Simulation summary

DFT-r2SCAN run on Cu₅Ti (Cmmm) finished: heat of formation = 0.01 eV per atom
PBEsol+D3 run on SrSi2-type BaSi₂, +1.5% uniaxial strain along [001] (remark: without LO-TO splitting) finished: highest phonon wavenumber at q = 0 (without LO–TO splitting) = 376 cm^-1 [expt.: BaSi2 (orthorhombic, Pnma): highest zone-centre phonon = 486 cm⁻¹ (film, Raman microscopy)]
GW (G₀W₀@PBEsol) run on RuNb₂Ti (F-43m), at 9 GPa finished: DOS within ~0.2 eV of EF = 0.943 states/eV per atom, mean carrier speed at the Fermi energy = 4.528 10⁵ m/s
DFT-r2SCAN run on Ag4S3O3 (P1) finished: mean atomic volume = 16.8 Å³/atom
r2SCAN+D3(BJ) run on SnC (P4₂/mnm) finished: static dielectric constant κ = 12.4
DFT-r2SCAN run on Cd6Se3Te2S (P31m) finished: mean atomic volume = 30.2 Å³/atom
BEEF-vdW run on Sn₂HfSe₆ (R-3), +3.6% uniaxial strain along [11-20] finished: mean atomic volume = 30.0 Å³/atom
rev-vdW-DF2 run on Co₂MgSr₃O₆ (C2) (remark: not the ground state) finished: total magnetic moment per atom = 0.50 μB/atom
DFT-PBEsol run on Sc2IrNi3 (R-3m) (remark: without LO-TO splitting) finished: highest phonon wavenumber at q = 0 (without LO–TO splitting) = 337 cm^-1
DFT-HSE06 run on Ga₂CdSiO₆ (R3) finished: density = 6.296 g/cm³, avg. NN distance rNN = 1.862 Å, lattice parameter along the a axis = 5.020 Å, unit-cell parameter c = 13.63 Å, mean bond length at the Ga site for 6-fold coordination = 2.014 Å
DD-RSH-CAM run on 3R-MoSe₂ (R3m) finished: calculated VBM–CBM gap = 1.46 eV [expt.: MoSe2 (R3m): optical gap = 1.54 eV (nanostructure, 1 layer, photoluminescence)]
r2SCAN+D3(BJ)-ATM run on YLi₂SbTe₂Se₂ (P2/m) finished: average ε∞ = 9.495, mean long-wavelength refractive index = 3.081
PET-MAD-S 1.6 (machine-learned potential) run on Pb₄Mg₃S₇ (R-3m), +1.5% uniaxial strain along [0001] finished: lowest optical-branch frequency at the BZ center (negative for an imaginary mode) = 29.81 cm^-1
DFT-r2SCAN run on MnBaCs₂Br₆ (P-3m1) finished: total magnetic moment per atom = 0.50 μB/atom
rigid-ion Morse (force field) run on CaSnO3 (R3c) finished: lowest optical-branch frequency at the BZ center (negative for an imaginary mode) = 114.8 cm^-1
DFT-PBEsol run on PtTl₂Cl₆ (Fm-3m) finished: average ε∞ = 4.583, mean long-wavelength refractive index = 2.141, refractive index difference ne − no = 0.000
r2SCAN+SOC run on AuPd₂Zr (I4/mmm), at 10 GPa finished: calculated VBM–CBM gap = 0.00 eV
DFT-HSE06 run on PdRuP (F-43m) finished: lowest optical-branch frequency at the BZ center (negative for an imaginary mode) = 251.4 cm^-1
DFT-r2SCAN run on PbGeSe2 (P4/nmm), on the lattice of PbSnSe2 finished: avg. NN distance rNN = 2.701 Å, average Ge-site bond length (6 nearest neighbors) = 3.023 Å
HISS run on Ni3SnN (Pm-3m), +1.5% biaxial strain in the (111) plane finished: DOS within ~0.2 eV of EF = 0.361 states/eV per atom, energy relative to the unstrained structure = 1.944 meV/atom, mean biaxial stress (tension positive) = 2.366 GPa
DFT-r2SCAN run on VTiHfN₃ (P3m1), -0.8% biaxial strain in the (0001) plane finished: mean atomic volume = 9.9 Å³/atom
HLE17 run on BiMg₂Ca₄AsSb₂ (Pm) finished: hole effective mass (harmonic mean over directions) = 0.305 m_0
DFT-HSE06 run on polar orthorhombic HfO₂ (Pca2₁), -3% biaxial strain in the (001) plane finished: calculated VBM–CBM gap = 6.01 eV [expt.: unstrained HfO2 (phase not stated): band gap = 5.65 eV (indirect)]
DFT-r2SCAN run on HfSiO₄ (Pnc2), on the lattice of SiGeO4 finished: average ε∞ = 4.043, mean long-wavelength refractive index = 2.011 [expt.: unstrained HfSiO4 (phase not stated): electronic permittivity = 3.8]
LAK run on TiMoGeC3 (P3m1), +1.6% biaxial strain in the (0001) plane, other dimensions held finished: DOS within ~0.4 eV of EF = 0.167 states/eV per atom
DFT-r2SCAN run on BiHg₃ClI₂ (Pm) finished: mean atomic volume = 37.9 Å³/atom
DFT-r2SCAN run on BaTeSe₂ (P4mm), -1% biaxial strain in the (001) plane finished: mean atomic volume = 31.3 Å³/atom
DFT-PBEsol run on Zn₂HgBeS₄ (I-42m) finished: mean atomic volume = 19.0 Å³/atom
PBEsol+D3(BJ) run on In₂SbPS₆ (Pmn2₁) finished: calculated VBM–CBM gap = 1.01 eV
MACE-MPA-0 (machine-learned potential) run on SnAuNi (I4/mmm) (remark: without LO-TO splitting) finished: highest phonon wavenumber at q = 0 (without LO–TO splitting) = 162 cm^-1
DFT-PBEsol run on In₂SbBi (P-4m2) finished: heat of formation = 0.00 eV per atom
DFT-HSE06 run on WS3 (P4/ncc) (remark: doubtful: it relaxed to a cell whose proportions differ from the given one's by over 8%) finished: heat of formation = -0.34 eV per atom